Calculated properties

Compound & Symmetry & Case & Theory & Remark & Result & experimental value \\
\hline
In2HfTiSi2 & P-3m1 & - & SevenNet-0 (machine-learned potential) & - & softest optical mode frequency at q = 0 (negative if unstable) 18.11 1/cm & - \\
ordered ZnS0.5Se0.5 & P3m1, No. 156 & uniaxial [11-20] strain of +0.75% & PET-OMat-S (machine-learned potential) & without LO-TO splitting & ω_max(Γ) 282 1/cm & - \\
ThAu2Al2 & P4/nmm & +0.75% biaxial strain in the (110) plane & PET-OMat-S (machine-learned potential) & - & total energy per atom referenced to zero strain 1.195 meV/atom; mean in-plane stress (negative in compression) 1.252 GPa & - \\
ScGaAl2N4 & P3m1, No. 156 & biaxial ε∥ = -1.5%, (0001) plane & PET-OMat-S (machine-learned potential) & - & total energy per atom referenced to zero strain 5.882 meV/atom; mean in-plane stress (negative in compression) -5.446 GPa & - \\
HfWO5 & Pm & +3% biaxial strain in the (100) plane & DFT (PBE) & - & cell length a 3.877 Å; lattice constant b 3.940 Å; unit-cell edge length c 6.861 Å; density ρ 7.190 g/cc; mean nearest-neighbor separation 1.925 Å; d_min(W–first shell) 1.800 Å & - \\
Nb2V2CN3 & Cm & - & r2SCAN+D3(BJ) & - & density of states N(E) averaged over approximately EF ± 0.2 eV 0.431 states/eV per atom & - \\
ordered Al0.25In0.75P & P-43m, No. 215 & uniaxial [110] strain of +2% & HSE06@PBE & - & computed VBM–CBM gap 1.86 eV & Al0.25In0.75P (alloy, P63mc): band gap 2.05 eV (nanostructure, 300 K, cathodoluminescence) \\
AsGaSe2Te & R3m, No. 160 & - & PBE+D3(BJ) & - & Fermi-level density of states 0.072 states/eV per atom & - \\